| compound | symmetry | system | functional | remark | result | experimental value |
|---|---|---|---|---|---|---|
| TiGeSi2O8 | P3m1 | - | DFT (PBEsol) | - | CBM effective mass 4.18 m_0 | - |
| RbSrCrO3 | Cmce | - | DFT (r2SCAN) | - | largest single-site spin moment (m_max) 2.680 Bohr magnetons | - |
| Nb5CN4 | R-3m | at 9 GPa | DFT (PBEsol) | - | density of states within about 0.2 eV of the Fermi energy 0.419 states/eV per atom | - |
| MnP-type nickel monogermanide | - | -1% uniaxial strain along [010] | DFT (LDA) | - | V/N 12.6 Å³ per atom | unstrained NiGe (Pnma): volume = 13.40 Å³/atom (diffraction) |
| NbMo | R-3m | - | SCAN | - | density of states within about 0.2 eV of the Fermi energy 0.835 states/eV per atom | - |
| Zn2Sn3O8 | C2/m | at 4.5 GPa | DFT (PBEsol) | - | lattice parameter a 9.648 Å; b lattice parameter 6.095 Å; c-axis lattice parameter 5.384 Å; mass per unit volume 6.542 g cm⁻³; average distance from each atom to its closest neighbor 2.011 Å; d_min(Sn–first shell) 2.024 Å | - |
| LaY5Al2O12 | Cm | - | DFT (r2SCAN) | - | heat of formation -3.78 eV/atom | - |
| TaNbCr4 | F-43m | -2% biaxial strain in the (001) plane | SevenNet-l3i5 (machine-learned potential) | - | V/N 13.8 Å³ per atom | - |
| gamma-Si3N4 | Fd-3m | at 16 GPa | PBE+D4 | doubtful | harmonic average of the effective mass of holes over crystal directions 0.772 m_0 | - |
| HfZrO4 | Pc | - | SCAN | - | CBM effective mass 1.99 m_0 | - |
| Hg2Bi | Fd-3m | - | PET-OMat-S (machine-learned potential) | without LO-TO splitting | top zone-centre optical mode 129 cm⁻¹ | - |
| ScInN2 | R-3m | +3% uniaxial strain along [1-100] | DFT (PBE) | - | lattice parameter a 3.354 Å; c-axis lattice parameter 15.69 Å; mass per unit volume 6.242 g cm⁻³; average distance from each atom to its closest neighbor 2.279 Å; d_min(N–first shell) 2.261 Å; first-shell N bond distance (max.) 2.419 Å | - |
| epsilon-elemental iron | - | +0.5% biaxial strain in the (0001) plane | PET-MAD-S 1.6 (machine-learned potential) | - | V/N 9.9 Å³ per atom | unstrained Fe (Im-3m): volume = 11.64 Å³/atom (10 K, diffraction) |
| Rb2K3Cl5 | C2/m | +1.2% biaxial strain in the (010) plane | DFT (PBEsol) | doubtful | harmonic average of the effective mass of holes over crystal directions 1.367 m_0 | - |
| SiGe7 | P-43m | +2% biaxial strain in the (110) plane | MACE-MPA-0 (machine-learned potential) | without LO-TO splitting | top zone-centre optical mode 329 cm⁻¹ | - |
| PtCu2Ga2 | R3m | - | PET-OMat-S (machine-learned potential) | - | arithmetic mean of the Voigt and Reuss shear moduli 25.02 GPa; VRH Young's modulus 70.04 GPa; elastic stiffness constant C11 139.3 GPa; elastic stiffness constant C12 106.3 GPa; elastic stiffness constant C13 90.57 GPa; elastic stiffness constant C33 200.8 GPa | - |
| MgZn2S3 | Imm2 | - | DFT (PBEsol) | - | softest optical mode frequency at q = 0 (negative if unstable) 87.21 cm⁻¹; mean high-frequency relative permittivity 5.326; n_avg (long-wavelength limit, mean over directions) 2.308 | - |
| TiO | P63/mmc | - | DFT (PBEsol) | - | mass per unit volume 5.671 g cm⁻³; average distance from each atom to its closest neighbor 2.136 Å; lattice parameter a 2.748 Å; c-axis lattice parameter 5.719 Å; average nearest-neighbor distance at the 6-coordinate O site 2.136 Å | TiO (fcc, Fm-3m): density = 4.95 g/cm³ |
| Ba6SiGeO10 | I-42m | - | DFT (PBE) | doubtful: it includes the strain energy of another functional's geometry | heat of formation -2.64 eV/atom | - |
| MnFe2Ni3 | Pmmm | -3.6% biaxial strain in the (100) plane | PET-OMat-S (machine-learned potential) | - | strain energy per atom 27.65 meV/atom; half-trace of the in-plane stress tensor (compression negative) -8.821 GPa | - |
| La2AlRuO6 | R-3 | - | DFT (PBEsol) | doubtful: it includes the strain energy of another functional's geometry | heat of formation -2.75 eV/atom | - |
| wurtzite indium monoarsenide | P6_3mc | -1.2% biaxial strain in the (11-20) plane | DFT (LDA) | - | strain energy per atom 2.658 meV/atom; half-trace of the in-plane stress tensor (compression negative) -1.300 GPa | - |
| AlSiGeTaO8 | I-4m2 | +1% biaxial strain in the (001) plane, other dimensions held | GLLB-SC | - | harmonic average of the effective mass of holes over crystal directions 1.760 m_0 | - |
| WTa3N4 | P2/m | - | PET-OMat-S (machine-learned potential) | - | softest optical mode frequency at q = 0 (negative if unstable) 75.49 cm⁻¹ | - |